formula; space group; system; functional; remark; result; experiment
YNaPb2S4; P2/m; -; LAK; doubtful: it includes the strain energy of another functional's geometry; enthalpy of formation -1.42 eV/atom; -
orthorhombic LiAgAuTaTe4; P222; -; DFT (PBEsol); doubtful; hole eff. mass (directional harmonic avg.) 0.526 m₀; -
monoclinic MgFe2O3; C2/m; -; DFT (r2SCAN); -; magnetic moment 1.33 μB/atom; -
KHgBr3; Pm-3m; -; DFT (LDA); without LO-TO splitting; maximum zone-center phonon frequency (no LO-TO splitting) 175 cm⁻¹; -
trigonal MgIn2S3; P-3m1; in the unit cell of MgY2S3; TM; -; density of electronic states g(E) within roughly 0.2 eV on either side of the Fermi level 0.374 states/eV per atom; -
orthorhombic WSi2; Cmcm; -; DFT (PBEsol); -; mean atomic volume 13.6 Å³/atom; WSi2 (I4/mmm): volume = 13.48 Å³/atom (diffraction)
triclinic C12H16NiO2Te8; P-1; -; HISS; -; theoretical Eg 0.00 eV; -
orthorhombic MoCr2Ge; Ama2; P = 3 GPa; DFT (PBEsol); -; theoretical Eg 0.00 eV; -
Hf6Sb2As; P-62m; -; optB88-vdW; doubtful: it includes the strain energy of another functional's geometry; enthalpy of formation -0.51 eV/atom; -
tetragonal Hf4MoIr3; I4/mmm; -; vdW-DF-cx; -; mean atomic volume 17.2 Å³/atom; -
Pd6NiAl2; Fmmm; -; WC; -; density of electronic states g(E) within roughly 0.2 eV on either side of the Fermi level 0.604 states/eV per atom; -
trigonal In4Ga2P3As3; P3m1; -; hybrid DFT (HSE06); -; "theoretical direct band gap 0.773 eV; hole eff. mass (directional harmonic avg.) 0.140 m₀"; -
epsilon-Fe3N; -; moments aligned ↑↑↓↓; DFT (PBEsol); -; mean NN distance 1.877 Å; -
orthorhombic Mg6Zn4CdSi; Cmmm; -; DFT (r2SCAN); -; enthalpy of formation -0.02 eV/atom; -
hexagonal USi2; P6/mmm; -; PET-OMat-S (machine-learned potential); doubtful: it relaxed to a cell whose proportions differ from the given one's by over 8%; lowest q = 0 optical phonon frequency ν_opt (minus sign if imaginary) 216.1 cm⁻¹; -
hexagonal Sc3As2Se; P63/mmc; -; PET-OMat-S (machine-learned potential); -; mean atomic volume 20.8 Å³/atom; -
trigonal Na2MnF6; P-31m; FM spin arrangement; DFT (LDA); doubtful: it includes the strain energy of another functional's geometry; enthalpy of formation -2.80 eV/atom; -
orthorhombic CuCrO4; Cmcm; -0.8% uniaxial deformation along [100]; DFT (r2SCAN); doubtful: this method may have relaxed the cell to another structure than the given one; "unit-cell parameter a 5.465 Å; lattice parameter b 8.095 Å; unit-cell parameter c 6.293 Å; crystal density 4.284 g/cm3"; CuCrO4 (CrVO4 structure type, orthorhombic, Cmcm): a = 5.439, b = 8.972, c = 5.89 Å (300 K, Cmcm setting, x-ray powder diffraction, on the paper's own axes)
Li8Pb; I4/mmm; -; PET-OMat-S (machine-learned potential); -; lowest q = 0 optical phonon frequency ν_opt (minus sign if imaginary) 115.7 cm⁻¹; -
monoclinic Pt3S3TeSe2; Cm; -; r2SCAN-L; -; density of electronic states g(E) within roughly 0.2 eV on either side of the Fermi level 0.149 states/eV per atom; -
tetragonal Y5Cu4Ga; P4/mmm; P = 4 GPa; rMGGAC; -; density of electronic states g(E) within roughly 0.2 eV on either side of the Fermi level 0.551 states/eV per atom; -
rhombohedral ordered In0.75Ga0.25Se0.75S0.25; R3m; under +3.6% shear between [11-20] and [0001]; rev-vdW-DF2; -; "energy relative to the unstrained structure 1.068 meV atom⁻¹; tangential stress 0.330 GPa"; -
P3-type NaVS2; -; -2% uniaxial deformation along [11-20]; DFT (PBEsol); not the ground state; magnetic moment 0.50 μB/atom; -
orthorhombic Sb2O2Se; Immm; -; DFT (r2SCAN); -; longest Se bond length in the first coordination shell 2.872 Å; -